{"formula": "CaLaCo4As4", "sg": "P4/mmm, no. 123", "xc": "DFT-r2SCAN", "volume [Å³/atom]": 16.8}
{"formula": "Ca3Al2Si3O12", "sg": "Ia-3d", "xc": "DFT-HSE06", "magnetic moment [μB/atom]": 0.00}
{"formula": "Hf2Ge (3 3 2)", "sg": "I4/mcm, no. 140", "xc": "DFT-PBEsol", "surface energy [J/m2]": 2.21}
{"formula": "arsenopyrite-type FeAsTe", "xc": "DFT-r2SCAN", "formation energy [eV/atom]": -0.12}
{"formula": "MnSn3Ge8Te12", "sg": "Cm", "xc": "r2SCAN+rVV10", "remark": "the magnetic order is undecided", "largest atomic moment [μB]": 4.45, "magnetisation [T]": 0.00, "lead of parallel spins over the best other order [meV per magnetic atom]": -1}
{"formula": "BeCdSi2P4", "sg": "I-4", "case": "(110) surface", "xc": "DFT-r2SCAN", "surface energy [J/m2]": 0.93}
{"formula": "Rh3Te8 (10-11)", "sg": "R-3, no. 148", "xc": "the study of adsorption in BEEF-vdW (on RPBE's structures)", "spread of the adsorption energy of H over BEEF-vdW's ensemble [eV]": 0.09, "spread of the adsorption energy of S over BEEF-vdW's ensemble [eV]": 0.09, "spread of the adsorption energy of H less that of S over BEEF-vdW's ensemble [eV]": 0.11}
{"formula": "NaLaTe2O8", "sg": "I-4", "xc": "DFT-HSE06", "volume [Å³/atom]": 14.1}
{"formula": "alpha-GaN", "case": "strontium-on-gallium substitution (Sr_Ga)", "xc": "the study of a defect (r2SCAN, against HSE06's band edges, with one trapped carrier's self-interaction removed)", "defect's formation energy in mid-gap, under the growth that favours it [eV]": 3.82}
{"formula": "MoTe2", "sg": "P2_1/m, no. 11", "xc": "r2SCAN+rVV10", "bulk modulus [GPa]": 40, "lab value": "bulk modulus 24 GPa (1T' monoclinic, high-pressure XRD equation of state)"}
{"formula": "Sc3TaN4", "sg": "P6_3/mmc, no. 194", "xc": "r2SCAN+rVV10", "density [g/cm³]": 7.06, "energy above competing phases [meV/atom]": 6, "cohesive energy [eV/atom]": 7.13, "states at Fermi level [per eV per atom]": 0.06}
{"formula": "YZr5", "sg": "P-62m", "xc": "DFT-r2SCAN", "formation energy [eV/atom]": 0.05}
{"formula": "Nb15C8As", "sg": "Cm, no. 8", "xc": "DFT-r2SCAN", "magnetic moment [μB/atom]": 0.00}
{"formula": "LaPtIn", "sg": "P-62m", "xc": "r2SCAN+rVV10", "volume [Å³/atom]": 23.6}
{"formula": "CuMgInTe3", "sg": "I-42d, no. 122", "xc": "DFT-HSE06", "magnetic moment [μB/atom]": 0.00}
{"formula": "Bi(TeO3)I (1 0 0)", "sg": "P2_1/c, no. 14", "xc": "r2SCAN+rVV10", "semilocal electron affinity [eV]": 3.65, "semilocal ionisation energy [eV]": 6.42}
{"formula": "wolframite-type MgWO4", "xc": "r2SCAN+U", "remark": "without LO-TO splitting", "highest zone-center phonon [cm-1]": 920, "lab value": "highest zone-centre phonon 917 cm⁻¹ (Raman spectroscopy)"}
{"formula": "Lu2Co2P2N", "sg": "C2/m, no. 12", "xc": "DFT-r2SCAN", "volume [Å³/atom]": 13.6}
{"formula": "HgZnSe2", "sg": "I-42d, no. 122", "xc": "DFT-r2SCAN", "formation energy [eV/atom]": -0.55}
{"formula": "Mg3(AsO4)2", "sg": "Cmce, no. 64", "case": "neutral oxygen vacancy (V_O), oxygen-rich environment", "xc": "r2SCAN+U", "formation energy [eV]": 3.10}
{"formula": "Sc3HgN", "sg": "Pm-3m, no. 221", "xc": "DFT-r2SCAN", "density [g/cm³]": 6.70, "energy above competing phases [meV/atom]": -106, "cohesive energy [eV/atom]": 4.71, "states at Fermi level [per eV per atom]": 0.16}
{"formula": "Ga3AlP4", "sg": "I-42m", "case": "Li on Ga's site", "xc": "r2SCAN, against HSE06's band edges", "defect's deepest level, from the nearer band edge [eV]": 0.82}
{"formula": "Ta11Al4", "sg": "P2/m", "xc": "DFT-r2SCAN", "adsorption energy of H by r2SCAN [eV]": -1.24}
{"formula": "Sc3MoN4", "sg": "P2/c, no. 13", "xc": "r2SCAN+rVV10", "volume [Å³/atom]": 10.8}